DFT results

We ran AMSET without the carriers' screening of phonons (r2SCAN's bands fitted to HSE06's, with spin-orbit coupling) on AgGaSeS [Cc] and found that its mobility of electrons at 300 K by AMSET is 349 cm²/(V s), its peak power factor with electrons at 300 K by AMSET is 3.1 μW/(cm K²), its Seebeck coefficient with 10¹⁹ electrons per cm³ at 300 K by AMSET is -101 μV/K, its peak figure of merit with electrons at 300 K for an assumed lattice is 0.09, its mobility of electrons at 300 K by AMSET along the second-best axis is 339 cm²/(V s) and its rate at which polar phonons scatter electrons in the pure crystal at 300 K is 28.8 per ps.
When In3GaP4 [I-42m] is calculated with r2SCAN+rVV10, the change of the mean refractive index with pressure is -17.01 10⁻³ per GPa, the largest stress-optic coefficient is 23.19 per TPa, the largest acousto-optic figure of merit for longitudinal sound is 37.37 10⁻¹⁵ s³/kg and the largest Brillouin figure n⁷p²/ρv is 453 10⁻⁹ m² s/kg.
When a (10-13)-oriented surface of Hf3C2N [P-3m1] is calculated with r²SCAN, the surface energy is 2.17 J/m2.
We ran r²SCAN on 211 MAX phase Ti2AlC (spin-orbit: if heavy) and found that its resistivity at 300 K of a square wire 8 nm wide in r2SCAN, with any correction for spin-orbit coupling is 16.8 μΩ cm.
We ran r2SCAN+rVV10 on MgCdTeS [R3m] and found that its lattice thermal conductivity in its best direction at 300 K by the Boltzmann equation in r2SCAN is 7.83 W/(m K).
We ran r2SCAN, for the best-conducting or the mean polarisation on YRh6P4 [P-6] (remark: above a zero of ε1 at 0.91 eV that is too damped to count) and found that its energy of the lowest plasmon for the best-conducting or the mean polarisation is 21.54 eV.
When KSb3O4Cl2 [Amm2] is calculated with HSE, the theoretical least direct gap is 3.26 eV.
We ran r²SCAN on HgSbAs [P3m1] and found that its width of the hyperbolic range of photon energy is 0.00 eV, its chroma C* is 5, its lightness L* is 84, its redness a* is -4, its yellowness b* is -3 and its least plasma energy over polarisations is 4.71 eV.
When ThSc2 [R-3m] is calculated with r²SCAN, the net moment is 0.00 μB/atom.
When Y2TiAl3 [R-3m] is calculated with GGA-PBEsol, the bulk modulus is 83 GPa.
We ran r2SCAN+rVV10 on a (120)-oriented surface of wurtz-stannite Li2CdGeS4 and found that its surface energy is 0.43 J/m2.
We ran r2SCAN+rVV10 with independent particles and HSE06's gap, at long wavelengths on α-Zn2V2O7 [C2/c] (gap: HSE06, wavelength: 589, thickness: 500) and found that its long-wave refractive index by independent particles is 2.07 and its long-wave birefringence by independent particles is 0.131.
We ran r²SCAN on Ra2Mg(BO3)2 [R-3m] and found that its bulk modulus is 89 GPa.
When Pd3Se2 [R32] is calculated with r2SCAN+rVV10, the volume is 18.6 Å³/atom.
We ran ensemble Monte Carlo (on r2SCAN's valleys corrected by HSE06) on MgZn2P2 [P-3m1] (remark: with couplings borrowed from higher states) and found that its mean velocity of electrons over their first 50 nm at 100 kV/cm is 1.42 10⁷ cm/s and its drift velocity of electrons at 100 kV/cm is 1.33 10⁷ cm/s.
When La2W3O12 [C2/c] is calculated with r²SCAN, the shear modulus is 30 GPa and the Young's modulus is 78 GPa.
We ran r2SCAN+rVV10 on GeSiS4 [I-4] and found that its lattice thermal conductivity along a at 300 K by the Boltzmann equation in r2SCAN is 7.79 W/(m K), its lattice thermal conductivity along b at 300 K by the Boltzmann equation in r2SCAN is 7.79 W/(m K), its lattice thermal conductivity along c at 300 K by the Boltzmann equation in r2SCAN is 11.41 W/(m K), its free path beyond which half of the heat is carried at 300 K by the Boltzmann equation in r2SCAN is 46.7 nm, its mean lattice thermal conductivity with one isotope of each element at 300 K by the Boltzmann equation in r2SCAN is 9.21 W/(m K) and its share of the heat-carrying phonons' scattering that is by four-phonon collisions at 300 K by the Boltzmann equation in r2SCAN is 8.0 %.
We ran r²SCAN on MoAl4 [Cmmm] and found that its spin polarisation of the current, negative for the minority spin is 4 %, its lowest plasma frequency of any direction is 3.59 eV, its highest plasma frequency of any direction is 6.44 eV, its resistivity times mean free path is 10.7 10⁻¹⁶ Ω m², its resistivity times mean free path, along the best axis is 7.4 10⁻¹⁶ Ω m² and its resistivity times mean free path, along the worst axis is 19.8 10⁻¹⁶ Ω m².
When LaAu3Si2 [C2/m] is calculated with r2SCAN, from the optical spectrum, the plasma energy of the free electrons is 3.62 eV.
When B2 FeCo [Pm-3m] is calculated with r2SCAN+rVV10, the bulk modulus is 208 GPa. When it is measured, the bulk modulus is 188 GPa (300 K).
We ran phonons at Γ and the response to a field (r2SCAN+rVV10) on Cu2ZnSiTe2S2 [C2] and found that its static permittivity, as AMSET was given it is 11.0 and its polar phonon's effective energy is 30 meV.
We ran GGA-PBEsol on a (10-10)-oriented surface of ScHfSn [P6_3/mmc] and found that its work function is 3.65 eV.
We ran G0W0@r2SCAN (with r2SCAN's spin-orbit coupling added) on GaAl3N4 [Pmn2_1] and found that its theoretical least direct gap by G0W0 with spin-orbit coupling is 5.59 eV and its theoretical excess of the least direct gap over the band gap by G0W0 with spin-orbit coupling is 0.00 eV.
When beta-ZrSi [Cmcm] is calculated with r²SCAN, the resistivity at 300 K of a square wire 8 nm wide in r2SCAN, with any correction for spin-orbit coupling is 32.4 μΩ cm, the Drude lifetime of the electrons at 300 K in r2SCAN, with any correction for spin-orbit coupling is 27.1 fs, the phonon-limited resistivity at 77 K by Ziman's formula in r2SCAN, with any correction for spin-orbit coupling is 1.29 μΩ cm, the plasma energy in r2SCAN, with any correction for spin-orbit coupling is 3.67 eV, the rise of the phonon-limited resistivity with temperature at 300 K in r2SCAN, with any correction for spin-orbit coupling is 0.403 % per K and the ratio of the highest to the lowest resistivity by direction is 1.31.